First-principles data

DFT-r2SCAN gives ErBrF<sub>2</sub> (P4<sub>2</sub>/mnm, No. 136) (remark: 4f moments left out) a magnetic moment per atom of 0.00 μB/atom.
r2SCAN+rVV10 gives InSc<sub>2</sub>CuS<sub>4</sub> (Cmcm, No. 63) a magnetic moment per atom of 0.00 μB/atom.
r2SCAN+rVV10 gives Ba(OH)F·H<sub>2</sub>O (Pmm2, No. 25) a magnetic moment per atom of 0.00 μB/atom.
r2SCAN+rVV10 predicts that UNI2 (Immm) has a magnetic moment per atom of 0.00 μB/atom.
DFT-r2SCAN gives TaMn<sub>2</sub>CoO<sub>6</sub> (P1, No. 1) a magnetic moment per atom of 0.60 μB/atom.
DFT-PBE gives Cu<sub>2</sub>BaSi<sub>2</sub> (I4/mmm, No. 139) a magnetic moment per atom of 0.00 μB/atom.
r2SCAN+rVV10 gives La<sub>3</sub>Li<sub>4</sub>Ge<sub>4</sub> (Immm, No. 71) a magnetic moment per atom of 0.00 μB/atom.
DFT-PBE gives TlPtCs (F-43m, No. 216) a magnetic moment per atom of 0.00 μB/atom.
r2SCAN+rVV10 gives TiBaS<sub>3</sub> (Cc, No. 9) a magnetic moment per atom of 0.00 μB/atom.
DFT-r2SCAN predicts that V<sub>4</sub>GeBC<sub>2</sub> (P-6m2, No. 187) has a magnetic moment per atom of 0.00 μB/atom.
DFT-PBE predicts that YbClF (P4/nmm, No. 129) has a magnetic moment per atom of 0.00 μB/atom.
DFT-r2SCAN predicts that Rh<sub>5</sub>Fe<sub>3</sub> (Im-3m, No. 229) has a magnetic moment per atom of 1.90 μB/atom.
DFT-PBE gives GdNa<sub>3</sub>I<sub>6</sub> (C2/m, No. 12) a magnetic moment per atom of 0.70 μB/atom.
DFT-r2SCAN predicts that AgLiNa<sub>2</sub>F<sub>6</sub> (Fm-3m, No. 225) has a magnetic moment per atom of 0.00 μB/atom.
DFT-r2SCAN gives In<sub>2</sub>PdMg<sub>3</sub>Ho<sub>3</sub>H (Amm2, No. 38) (remark: 4f moments left out) a magnetic moment per atom of 0.00 μB/atom.
DFT-PBE predicts that InRbTe<sub>2</sub> (I4/mcm, No. 140) has a magnetic moment per atom of 0.00 μB/atom.
r2SCANh gives LuCd2NbO6 (R3) a magnetic moment per atom of 0.00 μB/atom.
DFT-PBE gives Sr2CrOsO6 (I4/m) a magnetic moment per atom of 0.00 μB/atom. In experiments on Sr2CrOsO6 (R-3), the saturation moment per atom is 0.022 μB (polycrystal, 4.5 K, vibrating-sample magnetometry up to 35 T).
DFT-PBE gives Ir<sub>2</sub>BaP<sub>2</sub> (I4/mmm, No. 139) a magnetic moment per atom of 0.00 μB/atom.
DFT-PBE gives YCoIn5 (P4/mmm) a magnetic moment per atom of 0.00 μB/atom.
DFT-r2SCAN predicts that MoSiO<sub>5</sub> (P4/nmm, No. 129) has a magnetic moment per atom of 0.00 μB/atom.
DFT-PBE gives Au<sub>2</sub>Ho (Imma, No. 74) (remark: 4f moments left out) a magnetic moment per atom of 0.00 μB/atom.
DFT-r2SCAN predicts that Cu<sub>4</sub>Ca<sub>3</sub>Si (Cmcm, No. 63) has a magnetic moment per atom of 0.00 μB/atom.
DFT-r2SCAN gives MgYSi (Pnma, No. 62) a magnetic moment per atom of 0.16 μB/atom.